compound & space group & functional & average volume per atom [Å3/atom] & experiment \\
\hline
GaN & P4/nmm & r2SCAN+rVV10 & 12.0 & GaN (P63mc): volume 11.52 Å³/atom (diffraction) \\
PbBiFeTiO₆ & R3, No. 146 & r2SCAN+U & 12.7 & - \\
ScHf₂ZrC₄ & R3̄m, No. 166 & r²SCAN & 12.7 & - \\
LiC₈ & P6/mmm, No. 191 & r²SCAN & 8.7 & - \\
Ca₃B₇C₁₃ & Pmm2, No. 25 & r²SCAN & 11.6 & - \\
Ca₂Pb₃O₈ & C2/m, No. 12 & r²SCAN & 16.2 & - \\
Cd₄SiAs₄ & I4₁/amd, No. 141 & r2SCAN+rVV10 & 23.9 & - \\
InPS₄ & I4̄, No. 82 & r²SCAN & 25.0 & volume 23.87 Å³/atom (diffraction) \\
TiP₂O₇ & Pba2, No. 32 & r2SCAN+rVV10 & 13.2 & - \\
BaLaTi2O5N & P1 & r²SCAN & 12.6 & - \\
Ru₁₆Ge₇Si₉ & R3, No. 146 & r²SCAN & 13.6 & - \\
RbTe₂O₆ & R3̄m, No. 166 & r²SCAN & 15.5 & - \\
Ba₃Ta₂Si₂N₈ & Pca2₁, No. 29 & r²SCAN & 17.3 & - \\
BaPd & Cmcm & r²SCAN & 30.6 & - \\
Mg₃P₈ & C2, No. 5 & r²SCAN & 21.5 & - \\
Rb₂ZnSnTe₄ & C2/c, No. 15 & r2SCAN+rVV10 & 38.4 & - \\